Computed values

orthorhombic TiGeO₄ (space group Cmmm), under biaxial strain of +2% in the (100) plane by PBE+U -> volume 11 Å³ per atom
trigonal In₃Ga₃N₄As₂ (space group P3m1) by PBEsol -> volume 17 Å³ per atom
cubic Nd₂V₂O₇ (space group Fd3̄m), under biaxial strain of -3% in the (001) plane by PET-OMat-S (machine-learned potential) -> volume 12 Å³ per atom
cubic Li₂CuSb (space group F4̄3m) by r2SCAN -> volume 16 Å³ per atom
InSe (space group R3m) by SevenNet-l3i5+D3(BJ) (machine-learned potential) -> volume 30 Å³ per atom
rhombohedral ScIn₂GaO₆ (space group R3) by MACE-MPA-0 (machine-learned potential) -> volume 12 Å³ per atom
P-copper tungsten sulfide by PET-OMAD-S+D3(BJ) (machine-learned potential) -> volume 20 Å³ per atom
tetragonal Au₂ZnSnS₄ (space group I4̄2m) by WC -> volume 23 Å³ per atom
monoclinic SiGe₅P₈ (space group Pm) by LDA -> volume 22 Å³ per atom
monoclinic GeSiO₄ (space group P2₁/c), -1% [100] uniaxial strain by rigid-ion Morse (force field) -> volume 9 Å³ per atom
Y2Ga5N7 (space group R-3m) by PBEsol -> volume 11 Å³ per atom
monoclinic WMoO₆ (space group Pc) by PBE -> volume 14 Å³ per atom
half-Heusler TaFeSb (space group F-43m) by PBEsol -> volume 17 Å³ per atom
orthorhombic BaSrCuO₃ (space group Imm2), under biaxial strain of -1.5% in the (001) plane by PBEsol -> volume 15 Å³ per atom
HfTiNbN3 (space group I4mm), +0.5% uniaxial strain along [110] by PBEsol -> volume 11 Å³ per atom
tetragonal perovskite SRO (space group I4/mcm) by PET-OMat-S (machine-learned potential) -> volume 12 Å³ per atom [observed: SrRuO3 (Pnma): volume 12.08 Å³/atom (diffraction)]
orthorhombic HfMoP₂ (space group Imm2), -1.6% [001] uniaxial strain by PBE -> volume 16 Å³ per atom
nisbite (nickel diantimonide) by LDA -> volume 20 Å³ per atom [observed: volume 19.00 Å³/atom (diffraction)]
monoclinic Pd₃NiGe₂Si₂ (space group Pm), under biaxial strain of +2% in the (001) plane by TPSS -> volume 15 Å³ per atom
TiVO4 (space group Pmn21) by PET-OMat-S (machine-learned potential) -> volume 11 Å³ per atom
monoclinic Sn₂SSe (space group P2₁/m) by PBEsol -> volume 25 Å³ per atom
monoclinic Pt₇PdGeSi₇ (space group Pm), under biaxial strain of +2% in the (001) plane by PBEsol -> volume 15 Å³ per atom
tetragonal Ba₂NbSnO₆ (space group P4/mmm) by r2SCAN -> volume 14 Å³ per atom
Ni3Pb2S2 (space group R-3m), -2% biaxial strain in the (0001) plane by vdW-DF2 -> volume 20 Å³ per atom [observed: unstrained Ni3Pb2S2 (R-3m): volume 17.51 Å³/atom (diffraction)]
tetragonal Ti₄Co₅Pt (space group P4/mmm), under biaxial strain of +1% in the (001) plane by PBE -> volume 13 Å³ per atom
tetragonal KScSn₂O₆ (space group P4/mmm), at 12 GPa by MACE-MPA-0+D3(BJ) (machine-learned potential) -> volume 12 Å³ per atom
ScZn2SbO6 (space group Fm-3m) by MACE-MPA-0 (machine-learned potential) -> volume 13 Å³ per atom
CaF2-type nickel disilicide, -0.75% [110] uniaxial strain by PBEsol -> volume 13 Å³ per atom [observed: unstrained NiSi2 (Fm-3m): volume 13.17 Å³/atom (diffraction)]
CoCuSbP (space group P3m1), +2% biaxial strain in the (11-20) plane by RPBE -> volume 17 Å³ per atom
tetragonal SrCaSn₂O₆ (space group P4/mmm) by PBE -> volume 14 Å³ per atom
monoclinic InAl₃N₄ (space group Pm), under biaxial strain of +1.5% in the (001) plane by PBE -> volume 12 Å³ per atom
trigonal InGaAlP₃ (space group P3m1), under biaxial strain of +2% in the (0001) plane by PBEsol -> volume 23 Å³ per atom